Within N12, rhombohedral CaSbTe$_3$ (R-3, No. 148) is found to have an electron effective mass m* of 0.52 m₀.
trigonal cobalt nickel germanide (CoNi$_3$Ge$_2$) (P3m1, No. 156) was studied in optPBE-vdW (remark: doubtful: it includes the strain energy of another functional's geometry), where its enthalpy of formation equals -0.18 eV per atom.
Within LAK, Cu2AuSn4 (R-3m) (at 2.5 GPa) is found to have a density of states within about 0.2 eV of the Fermi energy of 0.333 states/eV per atom.
orthorhombic TiGeO$_4$ (Cmmm, No. 65) (fixed SnGeO$_4$ cell) was studied in rigid-ion Morse (force field), where its polycrystalline shear modulus in the Voigt-Reuss-Hill approximation equals 110.7 GPa, its isotropic Young's modulus in the Voigt–Reuss–Hill (VRH) scheme equals 275.1 GPa, its ν (Hill average) equals 0.243, its longitudinal sound speed in the polycrystalline material equals 8.241 km s⁻¹, its transverse sound velocity v$_t$ of the polycrystalline aggregate equals 4.801 km s⁻¹ and its θ$_D$ from the mean sound velocity equals 721.0 K.
orthorhombic TaPd$_3$ intermetallic (Pmmn, No. 59) was studied in DFT-LDA, where its computed electronic band gap equals 0.00 eV.
Within HSE06+D3(BJ), triclinic C$_4$H$_5$NO$_4$S (P-1, No. 2) (biaxial ε$_∥$ = -1%, (100) plane) is found to have a computed minimum direct band gap of 4.906 eV.
Within r2SCAN meta-GGA, orthorhombic NbRb$_3$Se$_2$Te$_2$ (Fmm2, No. 42) is found to have an enthalpy of formation of -1.17 eV per atom.
Within r2SCAN meta-GGA, W2B (I4/mcm) (-0.75% uniaxial strain along [001]) is found to have a cell volume per atom of 12.2 Å3/atom. As measured, unstrained W2B (I4/mcm) has a volume of 12.26 Å³/atom (diffraction).
orthorhombic silver tin thallium sulfide (AgSnTlS$_3$) (Cmcm, No. 63) (biaxial ε$_∥$ = -0.8%, (001) plane) was studied in PET-OMAD-S (machine-learned potential), where its cell volume per atom equals 22.5 Å3/atom.
Within HSE06 hybrid DFT, trigonal SnZr$_4$Se$_6$Te$_4$ (P3m1, No. 156) (remark: doubtful: it includes the strain energy of another functional's geometry) is found to have an enthalpy of formation of -1.13 eV per atom.
Within AM05, rock-salt barium oxide is found to have a bulk modulus K of 75 GPa. When it is measured, the bulk modulus is 74.06 GPa (298 K, isothermal).
trigonal francium potassium iodide (Fr$_2$KI$_3$) (P-3m1, No. 164) (P-3m1-ordered, unlike-pair fraction 33%) was studied in PET-MAD-S 1.6+D3(BJ) (machine-learned potential), where its cell volume per atom equals 54.1 Å3/atom.
MnFe3 (R-3m) was studied in PET-OMat-S (machine-learned potential), where its cell volume per atom equals 11.2 Å3/atom.
monoclinic Hg$_2$Ge$_2$PAs$_3$ (C2, No. 5) was studied in r2SCAN meta-GGA, where its enthalpy of formation equals 0.01 eV per atom.
trigonal lead cadmium beryllium sulfide (Pb$_2$CdBeS$_4$) (P3m1, No. 156) was studied in DFT (PBEsol) (remark: doubtful), where its average ε$_∞$ equals 8.427 and its n$_{avg}$ (long-wavelength limit, mean over directions) equals 2.903.
SrOs2O6 (P63/mcm) was studied in r2SCAN meta-GGA (remark: doubtful: two programs disagree under PBEsol), where its enthalpy of formation equals -1.57 eV per atom.